Formula  Space group  Case  Method  Remark  Result  experiment
ScIn2GaO6  R3  -1% biaxial strain in the (0001) plane  PBE  -  a-axis lattice constant 5.353 angstrom; c lattice constant 14.51 angstrom; mass density 6.091 g/cm³; mean NN distance 2.061 angstrom; shortest bond length from In to its first coordination sphere 2.118 angstrom; maximum first-shell bond length around indium 2.315 angstrom  -
Ta2NbP3  P-62m  -  r²SCAN  -  heat of formation -0.47 eV/atom  -
hexagonal MgCuO₂  P6̄m2, No. 187  -  LDA  doubtful: it includes the strain energy of another functional's geometry  heat of formation -1.90 eV/atom  -
Ba2SrTi3O9  Cmmm  at 4 GPa  r²SCAN  -  a-axis lattice constant 5.579 angstrom; b-axis lattice constant 16.72 angstrom; c lattice constant 3.941 angstrom; mass density 5.870 g/cm³; mean NN distance 2.128 angstrom; shortest bond length from Ti to its first coordination sphere 1.958 angstrom  -
orthorhombic NiFe  Pmmn, No. 59  -  PBEsol  -  a-axis lattice constant 2.505 angstrom; b-axis lattice constant 3.402 angstrom; c lattice constant 5.073 angstrom; mass density 8.800 g/cm³; mean NN distance 2.434 angstrom; shortest bond length from Fe to its first coordination sphere 2.434 angstrom  NiFe (tetrataenite, P4/mmm): density = 8.28 g/cm³
SiGe3  P-4m2  +3.6% biaxial strain in the (001) plane, other dimensions held  LDA  without LO-TO splitting  highest optical phonon frequency at Γ 375 cm-1  -
trigonal Ta₂Zr₃MoC₆  P3m1, No. 156  -  PET-OMAD-S (machine-learned potential)  -  modulus of rigidity (Hill average) 162.9 GPa; E_Hill 404.5 GPa; elastic stiffness c11 467.8 GPa; elastic stiffness c12 145.3 GPa; elastic stiffness c13 170.8 GPa; elastic stiffness c33 434.4 GPa  -
orthorhombic Nb₇MoN₈  Pmm2, No. 25  -  PET-OMat-S (machine-learned potential)  without LO-TO splitting  highest optical phonon frequency at Γ 640 cm-1  -
rhombohedral CoAl₂B₆  R3̄m, No. 166  -  PBE  -  net magnetic moment μ 0.20 μB/atom  -
rhombohedral ZrTa₃AlC₅  R3m, No. 160  -2.25% uniaxial deformation along [0001], cell otherwise fixed  MACE-MPA-0 (machine-learned potential)  -  E(ε) − E(0) 10.02 meV per atom; axial stress under uniaxial loading (tensile positive) -12.72 GPa  -
rhombohedral RhCo  R3̄m, No. 166  -  PBE  -  density of states within about 0.4 eV of the Fermi energy 1.427 states/eV per atom; spin polarization ratio near the Fermi energy -19.50 %; largest on-site spin moment 1.737 μ_B  -
NbOBrI  -  two-dimensional structure, strained -1.5% along both in-plane axes  PBE  -  geometric thickness (center to center of the outermost atoms) 4.638 angstrom  -
rocksalt ZrS  -  -  PBEsol  -  density of states within about 0.2 eV of the Fermi energy 0.623 states/eV per atom; average band velocity magnitude at E_F 8.241 10⁵ m/s; modulus of rigidity (Hill average) 61.79 GPa; E_Hill 162.8 GPa; elastic stiffness c11 355.1 GPa; elastic stiffness c12 45.74 GPa  -
orthorhombic ordered Ta₀.₂Nb₀.₈N  Amm2, No. 38  under biaxial strain of +2.4% in the (010) plane  PBEsol  -  density of states within about 0.2 eV of the Fermi energy 0.081 states/eV per atom; E(ε) − E(0) 27.11 meV per atom; mean in-plane stress σ_∥ (positive = tensile) 16.97 GPa  -
TaNbC2  P4/mmm  +1.5% uniaxial strain along [110]  PET-OMat-S (machine-learned potential)  -  cell volume per atom 11.4 Å³ per atom  -
ZnO  -  two-dimensional structure  PBE  -  valence band maximum below the vacuum level 4.28 eV  -
HfSeTe  -  two-dimensional structure, strained +4.8% along both in-plane axes  PBEsol  doubtful  conduction band minimum below the vacuum level 4.67 eV  -
bcc V  -  -  LAK  -  density of states within about 0.2 eV of the Fermi energy 1.635 states/eV per atom; average band velocity magnitude at E_F 4.090 10⁵ m/s; direction-averaged Drude plasma frequency 7.883 eV; product of resistivity and electron mean free path, averaged over directions 3.710 10⁻¹⁶ Ω m²  plasma energy = 5.16 eV (Drude fit by eye to infrared optical constants)
monoclinic ordered Ge₀.₂₅Sn₀.₇₅S₁.₂₅Se₀.₇₅  Pm, No. 6  under biaxial strain of +0.8% in the (001) plane  PBE0@PBE  -  theoretical E_gap 1.80 eV  -
monoclinic GaLu₃O₆  Cm, No. 8  -  r²SCAN  -  theoretical E_g (direct) 3.542 eV  -
Pb2Si2S4TeSe3  -  sheet  PBEsol  -  theoretical E_gap 0.51 eV  -
monoclinic B₂NAs  C2/m, No. 12  -  LDA  doubtful: the cells may differ in a second way, such as a distortion that only some of them made, so their differences needn't come from the stated change  theoretical E_gap 0.00 eV  -
SiGe  P3m1  -1.5% uniaxial strain along [1-100], other dimensions held  PET-OMAD-S (machine-learned potential)  -  lowest optical phonon frequency at Γ (imaginary shown as negative) 58.62 cm-1  -
tetragonal SnZn₄S₅  I4̄m2, No. 119  -  PBE  -  mass density 3.993 g/cm³; mean NN distance 2.411 angstrom; a-axis lattice constant 3.917 angstrom; c lattice constant 29.30 angstrom; average Sn-site bond length (4 nearest neighbors) 2.795 angstrom  -
MgO  -  -  PBE  -  compression modulus 150 GPa  bulk modulus = 162 GPa (300 K)
tetragonal GaAl₂Sb₃  I4̄m2, No. 119  +1% uniaxial deformation along [001], cell otherwise fixed  PBE0  -  theoretical E_g (direct) 2.073 eV  -
CdI2-type PtO₂  -  -  PBE0@PBE  -  theoretical E_gap 3.53 eV  PtO2 (P-3m1): band gap = 1.3 eV (film, optical)
orthorhombic RbNbS₃  Amm2, No. 38  -  SevenNet-l3i5 (machine-learned potential)  without LO-TO splitting  highest optical phonon frequency at Γ 410 cm-1  -
orthorhombic TaNb₂P₃  Cmmm, No. 65  -  MACE-MPA-0 (machine-learned potential)  -  modulus of rigidity (Hill average) 91.04 GPa; E_Hill 237.8 GPa  -
rhombohedral LiBiO₂  R3̄m, No. 166  -  PBE  -  cell volume per atom 13.8 Å³ per atom  LiBiO2 (Ibam): volume = 14.51 Å³/atom (diffraction)
hexagonal PbS  P6₃mc, No. 186  -  rev-vdW-DF2  -  a-axis lattice constant 4.103 angstrom; c lattice constant 7.413 angstrom; mass density 7.354 g/cm³; mean NN distance 2.903 angstrom  PbS (Fm-3m): density = 7.61 g/cm³ (298 K)
hexagonal HfWN₂  P6̄m2, No. 187  under uniaxial strain of +1.2% in the [0001] direction  CHGNet 0.3.0 (machine-learned potential)  -  cell volume per atom 11.1 Å³ per atom  -